Experimentally, Cd4HgTe5 (alloy, F-43m) has a band gap of 1.05 eV (300 K, optical transmission).
Task: estimate the GGA-PBEsol result for Cd4HgTe5 (space group Imm2).
Answer: calculated smallest direct gap 0.289 eV